formula	space group	system	method	remark	result	experiment
Ir3TeSe5	Cm	-	PET-OMat-S (machine-learned potential)	-	atomic volume 21 Å³/atom	-
(11-20)-oriented La2YLuO6 surface	P3m1	3.8 Å thin film	WC	-	ionization potential (IP) 4.2 eV	-
SnGeSb2Te5	Cm	neutral Sn vacancy (V(Sn)), 36-atom host supercell, chemical potentials taken from the elemental phases	DFT-LDA	doubtful: it includes the strain energy of another functional's geometry	energy of formation 1.6 eV	-
Ge3C	P-3m1	Sb-on-Ge substitution (Sb(Ge)) (next to 4 Ge), 1 out of 24	PET-OMAD-S (machine-learned potential)	-	substitution energy E_sub 1.2 eV	-
TiVS2	Pmc21	-	DFT (PBEsol)	-	density of states N(E) averaged over approximately EF ± 0.2 eV 0.597 states/eV per atom	-
FeSi-type osmium monosilicide	P213	-	DFT (PBEsol)	-	unit cell dimension a 4.749 Å; density ρ 13.54 g/cm^3; average nearest-neighbor distance ⟨dNN⟩ 2.380 Å; smallest interatomic separation 2.380 Å	a = 4.729 Å (cubic), density 13.71 g/cm³ (FeSi type)
MgGaAlO4	Imma	-	DFT (PBE)	-	unit cell dimension a 5.832 Å; lattice parameter b 5.913 Å; length of lattice vector c 8.332 Å	-
Se5S	C2	-	rSCAN	doubtful: it includes the strain energy of another functional's geometry	formation energy 0.0 eV per atom	-
(11-20)-oriented HfMoCN surface	P3m1	8.9 Å thin film	DFT-LDA	-	density of states N(E) averaged over approximately EF ± 0.2 eV 0.590 states/eV per atom	-
(11-20)-oriented lithium thiogallate surface	R3m	7.2 Å thin film	DFT (PBE)	-	ionization potential (IP) 6.4 eV	-
beta-GaSe	P63/mmc	-	PET-OMat-S+D3(BJ) (machine-learned potential)	-	atomic volume 25 Å³/atom	volume 24.13 Å³/atom (diffraction)
Si5C	I-4m2	neutral C vacancy (V(C)), 30-atom host supercell	RPBE	-	density of states N(E) averaged over approximately EF ± 0.4 eV 0.136 states/eV per atom	-